Computed values

When WRb$_{2}$ClI$_{4}$Br in I4mm, #107 is calculated with DFT-r2SCAN, the volume is 38.0 Å³ per atom.
We ran DFT-r2SCAN on HoRh2B2C in I4/mmm (remark: not the ground state) and found that its volume is 12.2 Å³ per atom.
We ran DFT-HSE06 on ordered GaP$_{0.6}$Sb$_{0.4}$ in Imm2, #44 and found that its volume is 23.5 Å³ per atom.
We ran DFT-PBEsol on Nb$_{3}$Ti$_{3}$Ge$_{4}$ in Amm2, #38 and found that its volume is 15.9 Å³ per atom.
We ran MACE-MPA-0 (machine-learned potential) on Cu$_{2}$AgMg in I-4m2, #119 and found that its volume is 15.0 Å³ per atom.
We ran SevenNet-0 (machine-learned potential) on Hf3Ga3AlTl5 in F222 and found that its volume is 21.5 Å³ per atom.
We ran rVV10 on WNb$_{2}$Se$_{6}$ in C2/m, #12 and found that its volume is 22.6 Å³ per atom.
When Al$_{3}$In$_{2}$P$_{4}$Sb in Cm, #8 is calculated with DFT-PBEsol, the volume is 23.8 Å³ per atom.
We ran DFT-r2SCAN on RuCaB in P4/nmm, #129 and found that its volume is 21.4 Å³ per atom.
We ran DFT-PBEsol on Cd3HgMg2O6 in P1 and found that its volume is 14.8 Å³ per atom.
We ran DFT-PBEsol on MoMnCo6 in Amm2 (remark: doubtful: the cells may be in different spin or electronic states, so their differences needn't come from the stated change) and found that its volume is 10.7 Å³ per atom.
We ran DFT-PBEsol on MoW$_{2}$Ge$_{2}$Si$_{4}$ in I4mm, #107 and found that its volume is 13.8 Å³ per atom.
We ran PET-OMAD-S (machine-learned potential) on WTiZrSi$_{2}$ in Cmmm, #65 and found that its volume is 15.6 Å³ per atom.
When InAl$_{3}$Zn$_{4}$La$_{4}$ in Pm, #6 is calculated with DFT-r2SCAN, the volume is 23.7 Å³ per atom.
We ran rVV10 on CuSn$_{3}$O$_{4}$ in Amm2, #38 and found that its volume is 18.3 Å³ per atom.
We ran DFT-PBEsol on AmOCl in P4/nmm, #129 and found that its volume is 17.3 Å³ per atom. When it is measured, the volume is 18.08 Å³/atom (diffraction).
We ran DFT (LDA) on Pt$_{3}$PdTe$_{8}$ in R-3, #148 and found that its volume is 23.3 Å³ per atom.
We ran DFT-r2SCAN on Ga$_{4}$Ir$_{2}$Fe in C2/m, #12 and found that its volume is 14.9 Å³ per atom.
When Na$_{2}$TeI$_{6}$ in R-3, #148 is calculated with PET-OMat-S+D3(BJ) (machine-learned potential), the volume is 37.3 Å³ per atom.
When Zr$_{3}$O$_{4}$ in Fmmm, #69 is calculated with DFT-PBEsol, the volume is 12.1 Å³ per atom.
When CdZn4S4Se in I-4m2 is calculated with DFT-HSE06, the volume is 21.6 Å³ per atom.
When Sn$_{4}$C$_{2}$PSe in Amm2, #38 is calculated with SevenNet-0 (machine-learned potential), the volume is 19.3 Å³ per atom.
When Ta$_{2}$Y$_{2}$C$_{3}$ in C2/m, #12 is calculated with SevenNet-0 (machine-learned potential), the volume is 15.9 Å³ per atom.
We ran PET-OMAD-S (machine-learned potential) on IrGe2 in Fm-3m and found that its volume is 17.1 Å³ per atom.
When CuAu$_{2}$Ca$_{2}$ in Immm, #71 is calculated with DFT-PBEsol, the volume is 21.6 Å³ per atom.
We ran SevenNet-l3i5 (machine-learned potential) on VTiN in P4/nmm, #129 and found that its volume is 11.1 Å³ per atom.
When In$_{2}$GeS in I-42d, #122 is calculated with PET-OMAD-S (machine-learned potential), the volume is 27.6 Å³ per atom.
We ran DFT-PBEsol on Ti5VPd3 in Fmm2 and found that its volume is 15.2 Å³ per atom.
We ran rigid-ion Morse (force field) on Sr$_{2}$GeO$_{4}$ in I4/mmm, #139 and found that its volume is 13.1 Å³ per atom.
We ran r2SCAN+rVV10 on Fe4Co5 in I4/mmm and found that its volume is 11.2 Å³ per atom.
We ran DFT-PBEsol on Al$_{4}$Ru$_{5}$Nb in P4/mmm, #123 and found that its volume is 13.7 Å³ per atom.
We ran HSE12s on La3Pt2AuIn3 in P-62m and found that its volume is 24.4 Å³ per atom.